Computed values

With r²SCAN, we obtain for MgCdHg<sub>3</sub>O<sub>5</sub> (P1, triclinic) a maximum zone-centre vibrational frequency of the computational cell of 611.3 cm⁻¹.
Calculations on chalcopyrite zinc silicon phosphide (I-42d, tetragonal) (pressure: 2.5 GPa) with r²SCAN yield a lattice constant a of 5.331 angstrom, a c-axis lattice parameter of 10.38 angstrom, a density of 3.498 g cm⁻³, an average nearest-neighbour interatomic distance of 2.265 angstrom, a minimum first-shell distance around Zn of 2.339 angstrom and a longest Zn–neighbour distance in the first coordination sphere of 2.339 angstrom. When ZnSiP2 (I-42d) at ambient pressure is measured, the density is 3.39 g/cm³ (X-ray). When ZnSiP2 (chalcopyrite, I-42d) at ambient pressure is measured, a = 5.4, c = 10.441 Å (298 K).
Calculations on PbZnSe<sub>2</sub> (I-42d, tetragonal) with GGA-PBEsol (remark: without LO-TO splitting) yield a highest-frequency Γ mode without LO–TO splitting of 226 cm⁻¹.
Calculations on MgVN<sub>2</sub> (R-3m, rhombohedral) with RPA@r2SCAN yield a heat of formation of -1.02 eV/atom.
With optB88-vdW, we obtain for Sb2Se2Te (R3m) a theoretical smallest valence-to-conduction band gap at the same k-point of 0.300 eV.
Calculations on YScGe<sub>2</sub>O<sub>7</sub> (C2, monoclinic) (-0.8% (001) biaxial strain) with MACE-MPA-0 (machine-learned potential) (remark: without LO-TO splitting) yield a highest-frequency Γ mode without LO–TO splitting of 837 cm⁻¹.
With r²SCAN, we obtain for SrPdSb (Cmcm, orthorhombic) an average volume per atom of 27.5 Å^3/atom.
Calculations on CuAl4InO8 (R3m) (on the lattice of CuAl4GaO8) with HSE yield a theoretical VBM–CBM gap of 2.36 eV.
Calculations on Hg<sub>2</sub>GeTe<sub>4</sub> (I-4, tetragonal) (strained +3.38% in shear between [001] and [100]) with GGA-PBEsol yield a min. optical phonon freq. at Γ (imag. as negative) of 33.66 cm⁻¹.
Calculations on Ag<sub>2</sub>InSn (Amm2, orthorhombic) with HISS yield a theoretical VBM–CBM gap of 0.00 eV.
Calculations on LaNbS4 (C2/c) with GGA-PBEsol yield a heat of formation of -1.42 eV/atom.
With GGA-PBEsol, we obtain for ScAgSe<sub>2</sub> (P3m1, trigonal) an elastic Debye temperature θ<sub>D</sub> of 205.6 K.
Calculations on ScAg<sub>4</sub>Al (F-43m, cubic) with GGA-PBEsol yield a G<sub>H</sub> of 43.27 GPa, a VRH Young's modulus of 114.5 GPa, a C11 of 148.7 GPa, a C12 of 87.55 GPa, a C44 of 54.62 GPa and a ν (Hill average) of 0.323.
With AM05, we obtain for LiCu2VS3Se (Cm) a heat of formation of -0.71 eV/atom.
Calculations on MoTiSe<sub>4</sub> (P-6m2, hexagonal) with r2SCAN+rVV10 yield a heat of formation of -0.95 eV/atom.
With DD-RSH-CAM, we obtain for copper zinc silicon sulfide (Pc, monoclinic) (+2% [100] uniaxial strain) a theoretical VBM–CBM gap of 3.59 eV. Experimentally, unstrained Cu2ZnSiS4 (β) has an optical gap of 3.2 eV (powder, approximate, edge from α/β mixture, diffuse reflectance).
Calculations on Ba2CrTaSO5 (I4mm) with r²SCAN (remark: not the ground state) yield a density of 6.972 g cm⁻³, an average nearest-neighbour interatomic distance of 2.197 angstrom, a lattice constant a of 5.756 angstrom, a c-axis lattice parameter of 8.908 angstrom and a mean bond length between the Ta site and its 5 nearest neighbours of 1.993 angstrom.
Calculations on AgZnGaSe<sub>3</sub> (Cm, monoclinic) with MACE-MPA-0 (machine-learned potential) yield a G<sub>H</sub> of 17.98 GPa, a VRH Young's modulus of 48.12 GPa, a ν (Hill average) of 0.338, a longitudinal wave velocity of the polycrystalline aggregate of 3.732 km s⁻¹, a polycrystalline transverse sound velocity of 1.845 km s⁻¹ and an elastic Debye temperature θ<sub>D</sub> of 210.5 K.
Calculations on Li<sub>2</sub>HfI<sub>6</sub> (P-31m, trigonal) with DFT-LDA yield a heat of formation of -1.55 eV/atom.
Calculations on Sr<sub>2</sub>LaTaO<sub>6</sub> (R-3, rhombohedral) with MACE-MPA-0 (machine-learned potential) yield a heat of formation of -3.26 eV/atom.
Calculations on MgZn<sub>2</sub>SSe<sub>2</sub> (Imm2, orthorhombic) with GGA-PBEsol yield a mean high-frequency relative permittivity of 6.070 and an orientationally averaged refractive index in the long-wavelength limit of 2.464.
Calculations on ScInN<sub>2</sub> (P4/nmm, tetragonal) with SOGGA11 yield a C13 of 125.2 GPa, a C33 of 342.4 GPa, a C44 of 144.1 GPa, a ν (Hill average) of 0.227, a longitudinal wave velocity of the polycrystalline aggregate of 7.616 km s⁻¹ and a polycrystalline transverse sound velocity of 4.526 km s⁻¹.
Calculations on Ti<sub>3</sub>InN (Pm-3m, cubic) (+4.5% [001] uniaxial strain) with DFT-LDA yield an average volume per atom of 14.1 Å^3/atom.
Calculations on FrLuTe<sub>2</sub> (P6<sub>3</sub>/mmc, hexagonal) with HISS yield a min. optical phonon freq. at Γ (imag. as negative) of 25.10 cm⁻¹.
Calculations on CsRbAuBi (Ama2, orthorhombic) (using the CsKAuBi cell parameters) with evGW0@PBEsol yield a theoretical smallest valence-to-conduction band gap at the same k-point of 1.665 eV.
With GGA-PBEsol, we obtain for AuCuGa<sub>2</sub>O<sub>4</sub> (P-6m2, hexagonal) a min. optical phonon freq. at Γ (imag. as negative) of 50.14 cm⁻¹.
With MACE-MPA-0 (machine-learned potential), we obtain for Cd2HgMgTe4 (Pmm2) (remark: without LO-TO splitting) a highest-frequency Γ mode without LO–TO splitting of 225 cm⁻¹.
With r2SCANh, we obtain for PbSnSSe (R3m, rhombohedral) a theoretical smallest valence-to-conduction band gap at the same k-point of 0.413 eV.
With PET-OMAD-S (machine-learned potential), we obtain for Cd<sub>2</sub>STe (Pmn2<sub>1</sub>, orthorhombic) (pressure: 0.5 GPa) a min. optical phonon freq. at Γ (imag. as negative) of 29.13 cm⁻¹.
Calculations on Y<sub>3</sub>AuAg<sub>2</sub> (P-3m1, trigonal) with LAK yield a N(E) within ~0.2 eV of E<sub>F</sub> of 0.631 states/eV per atom.
With DFT-LDA, we obtain for bismuth sulfobromide (P2<sub>1</sub>/m, monoclinic) an average volume per atom of 28.3 Å^3/atom. Experiment gives BiSBr (Pnma) a volume of 26.00 Å³/atom (diffraction).
With SevenNet-l3i5 (machine-learned potential), we obtain for MoCo<sub>6</sub>Ga (P4/mmm, tetragonal) a C44 of 136.5 GPa, a maximum zone-centre vibrational frequency of the computational cell of 289.3 cm⁻¹, a ν (Hill average) of 0.314, a longitudinal wave velocity of the polycrystalline aggregate of 5.584 km s⁻¹, a polycrystalline transverse sound velocity of 2.905 km s⁻¹ and an elastic Debye temperature θ<sub>D</sub> of 428.3 K.